Simulation summary

1. tetragonal GeBiGaSe<sub>4</sub> (#119): PBE DOS at the Fermi level 0.281 states/eV per atom
2. wurtzite AlAs (#186), +4.5% [0001]/[11-20] shear strain: GFN1-xTB (tight binding) strain energy per atom 3.038 meV atom⁻¹, shearing stress 0.995 GPa
3. trigonal Hf<sub>2</sub>S<sub>3</sub>Te (#156): PBEsol near-Fermi-level density of states (DOS, window half-width ≈ 0.2 eV) 0.393 states/eV per atom
4. cubic FeAs (#225): AM05 (remark: not the ground state; doubtful: it includes the strain energy of another functional's geometry) formation energy 0.3 eV per atom; vs experiment: FeAs (westerveldite, Pnma): formation enthalpy -43.51 kJ/mol, or -0.2255 eV/atom (298.15 K)
5. hexagonal LaPt<sub>5</sub> (#191): LDA (remark: doubtful) near-Fermi-level density of states (DOS, window half-width ≈ 0.2 eV) 0.732 states/eV per atom
6. SnSb<sub>2</sub>Te<sub>4</sub>, sheet, biaxial strain ε<sub>∥</sub> = +1.2%: HSE06 IP 5.3 eV
7. monoclinic Zn<sub>4</sub>S<sub>3</sub>Se (#6): PBE0@PBE calculated minimum direct band gap 3.848 eV
8. WMoSe<sub>4</sub>, sheet, biaxial strain ε<sub>∥</sub> = +2%: GFN1-xTB (tight binding) (remark: without LO-TO splitting) highest Γ-point phonon frequency 300 cm-1
9. tetragonal CoRuAl<sub>2</sub> (#123), +3% strain applied along the [001] axis: WC calculated band-gap energy 0.0 eV
10. Cd6S3SeTe2 (P3m1): PET-OMat-S (machine-learned potential) (remark: without LO-TO splitting) highest Γ-point phonon frequency 269 cm-1
11. 2H-ZnSe: r²SCAN+D3(BJ) average volume per atom 22 Å^3/atom; vs experiment: volume 22.39 Å³/atom (diffraction)
12. orthorhombic Hf<sub>3</sub>SnO<sub>8</sub> (#38), -0.75% strain applied along the [001] axis: PBE strain energy per atom 0.575 meV atom⁻¹, uniaxial stress (tension positive) -1.811 GPa
13. hexagonal ScNbSe<sub>4</sub> (#187): r²SCAN+SOC near-Fermi-level density of states (DOS, window half-width ≈ 0.2 eV) 0.991 states/eV per atom
14. Al3SbAs2 (P3m1): PET-OMAD-S+D3(BJ) (machine-learned potential) c<sub>44</sub> 29.05 GPa
15. tetragonal Sc<sub>3</sub>In<sub>2</sub>N<sub>5</sub> (#139), (110) biaxial strain, ε = -0.75%: MACE-MPA-0 (machine-learned potential) average volume per atom 12 Å^3/atom
16. monoclinic IrCu<sub>2</sub>Al<sub>6</sub> (#10): PET-OMAD-S (machine-learned potential) lowest optical-branch frequency at the BZ center (negative for an imaginary mode) 75.51 cm-1
17. rhombohedral Ga<sub>2</sub>Al<sub>2</sub>AsSb<sub>3</sub> (#160): PET-OMat-S (machine-learned potential) polycrystalline shear modulus in the Voigt-Reuss-Hill approximation 30.35 GPa, polycrystalline Young's modulus (Hill) 75.72 GPa, c<sub>11</sub> 95.60 GPa, c<sub>12</sub> 30.07 GPa, c<sub>13</sub> 23.54 GPa, c<sub>33</sub> 104.4 GPa
18. trigonal HfZrCr<sub>4</sub>N<sub>6</sub> (#156): PBE calculated band-gap energy 0.0 eV
19. Ru2GeSi (P21): HSEsol (remark: doubtful: the step to a band edge, which was taken from another method's bands, may not hold here) calculated band-gap energy 0.6 eV; vs experiment: RuSi0.5Ge0.5 (alloy, P213): band gap 0.2 eV (electrical transport)
20. rhombohedral PbSi<sub>4</sub>CGe<sub>4</sub> (#160): PBEsol formation energy 0.4 eV per atom
21. orthorhombic CrTaO<sub>4</sub> (#65): PBE average volume per atom 11 Å^3/atom
22. tetragonal ZrTaC<sub>2</sub> (#123): PBE near-Fermi-level density of states (DOS, window half-width ≈ 0.2 eV) 0.289 states/eV per atom, Fermi velocity averaged over the Fermi surface 7.491 10⁵ m/s
23. theta-Al<sub>2</sub>O<sub>3</sub> (#12), (001) biaxial strain, ε = +1%: PET-OMAD-S+D3(BJ) (machine-learned potential) (remark: without LO-TO splitting) highest Γ-point phonon frequency 822 cm-1; vs experiment: unstrained Al2O3 (corundum, R-3c): highest zone-centre phonon 751 cm⁻¹ (ceramic, Raman backscattering)
24. hexagonal IrCu (#187): SCAN formation energy 0.1 eV per atom
25. tetragonal SrCaTi<sub>2</sub>O<sub>6</sub> (#99), (001) biaxial strain, ε = +1.2%: r²SCAN (remark: doubtful) CBM effective mass 0.61 m0
26. tetragonal HfTiN<sub>2</sub> (#123): r²SCAN near-Fermi-level density of states (DOS, window half-width ≈ 0.2 eV) 0.396 states/eV per atom, Fermi velocity averaged over the Fermi surface 7.608 10⁵ m/s
27. cubic perovskite BaGeO<sub>3</sub>: PBEsol average volume per atom 12 Å^3/atom
28. ZrTi2N3 (I4/mmm), +2% biaxial strain in the (001) plane, other dimensions held: PBEsol (remark: without LO-TO splitting) highest Γ-point phonon frequency 600 cm-1
29. monoclinic AuAgIn<sub>2</sub>Sn<sub>6</sub> (#5): PBEsol average volume per atom 25 Å^3/atom
30. delafossite YCuO<sub>2</sub> (#166), under an applied pressure of 1.5 GPa: r²SCAN average volume per atom 15 Å^3/atom
31. cubic Cd<sub>2</sub>AuAg (#225), at the lattice parameters of Mg<sub>2</sub>AuAg: PBE near-Fermi-level density of states (DOS, window half-width ≈ 0.2 eV) 0.230 states/eV per atom, Fermi velocity averaged over the Fermi surface 15.06 10⁵ m/s
32. tetragonal Sc<sub>2</sub>AlN<sub>3</sub> (#139): PBEsol volumetric mass density 4.238 g/cm3, ⟨d<sub>NN</sub>⟩ 2.092 Å, unit cell dimension a 3.098 Å, length of lattice vector c 12.97 Å, average of the 6 shortest interatomic distances from the Al site 2.151 Å